Simulation summary

HSE06@PBE run on ordered Sn0.5Ge0.25Si0.25O2 (space group #35), -2.4% biaxial strain in the (010) plane finished: calculated minimum direct energy gap = 3.851 eV
DFT-PBE run on HfZrTi2Si8 (space group Amm2), -1% biaxial strain in the (001) plane finished: average DOS within approximately ±0.4 eV of the Fermi level = 0.265 states/eV per atom
rev-vdW-DF2 run on ordered MoS0.25Se1.75 (space group #6), -1.2% uniaxial strain along [100] finished: volume per atom = 20.6 Å³ per atom
MACE-MPA-0 (machine-learned potential) run on Pb4SnSe5 (space group #166) finished: volume per atom = 29.7 Å³ per atom
DFT-PBEsol run on Zn4SeTe3 (space group R3m) finished: harmonic mean of the directional hole effective masses = 0.185 mₑ
HSE06@PBE run on MoS3, two-dimensional structure finished: calculated VBM–CBM gap = 2.20 eV
WC run on Ta3S4 (space group #176) (remark: doubtful) finished: average DOS within approximately ±0.4 eV of the Fermi level = 0.356 states/eV per atom
DFT-PBEsol run on ordered Hf0.25Zr0.75O2 (space group #65) finished: volume per atom = 12.6 Å³ per atom
DFT-PBE run on Mg2Sn2SiO8 (space group C2/m) finished: density ρ = 4.803 g/cm^3, average nearest-neighbour interatomic distance = 1.932 angstrom, unit-cell edge length a = 12.06 angstrom, cell length b = 3.088 angstrom, c-axis length = 9.763 angstrom, β angle of the conventional unit cell = 122.8 degrees
DFT (LDA) run on Cd3S2Se (space group #8) finished: volume per atom = 25.4 Å³ per atom
MACE-MPA-0 (machine-learned potential) run on CuAu-I-type GaAs0.5Sb0.5, +1.2% biaxial strain in the (001) plane (remark: without LO-TO splitting) finished: highest phonon wavenumber at q = 0 (without LO–TO splitting) = 222 cm^-1
PBE+D3 run on ordered Cd0.5Hg0.5Se (space group #115) finished: total-energy difference E − E_P3m1 = -3.09 meV per atom
DFT-PBE run on Cd2CrO4 (space group #139) finished: volume per atom = 11.9 Å³ per atom
rev-vdW-DF2 run on Ge2SbGaTe5 (space group #156), -3% biaxial strain in the (0001) plane finished: volume per atom = 27.5 Å³ per atom
rigid-ion Morse (force field) run on ordered Sn0.25Si0.75O2 (space group #65), Cmm2 order finished: energy relative to the Cmmm ordering = 0.000 meV per atom
DFT-PBEsol run on ScGaO3 (space group P63/mmc), +1% biaxial strain in the (0001) plane finished: εzz (z normal to the (0001) plane) = -1.035 %
PET-OMat-S (machine-learned potential) run on PtAl2 (space group #139), -3% biaxial strain in the (001) plane finished: volume per atom = 14.7 Å³ per atom [measured: unstrained PtAl2 (Fm-3m): volume 17.20 Å³/atom (diffraction)]
PET-MAD-S 1.6 (machine-learned potential) run on ZrTaN2 (space group P-6m2), -2.25% uniaxial strain along [11-20], other dimensions held finished: strain energy = 9.199 meV per atom, uniaxial stress (tension positive) = -12.10 GPa
DFT-PBEsol run on CoFe (space group Cmm2) finished: total density of states (TDOS) at EF = 1.045 states/eV per atom, spin polarisation of the electronic states near the Fermi level = -64.49 %, max. atomic spin moment ms = 2.517 μ_B [measured: CoFe (Pm-3m): ordered moment 2.8 μB (for Fe, ordered alloy, approximate, neutron diffraction and magnetization)]
DFT-PBEsol run on TaVSe5 (space group I4mm), at 2 GPa finished: unit-cell edge length a = 6.558 angstrom, c-axis length = 11.28 angstrom, density ρ = 4.293 g/cm^3, average nearest-neighbour interatomic distance = 2.302 angstrom, minimum first-shell coordination distance d_min of V = 2.242 angstrom, first-shell V bond distance (max.) = 2.324 angstrom
DFT-PBEsol run on Ag7In5 (space group #44), +0.8% uniaxial strain along [100] (remark: doubtful) finished: strain energy = 0.228 meV per atom
DFT-PBE run on InGaNAs (space group R3m) finished: average DOS within approximately ±0.2 eV of the Fermi level = 0.298 states/eV per atom
DFT (r2SCAN) run on Cs2NaSbCl6 double perovskite (space group Fm-3m) finished: volume per atom = 31.2 Å³ per atom
DFT (r2SCAN) run on NaTaN2 (space group #166) finished: calculated minimum direct energy gap = 2.190 eV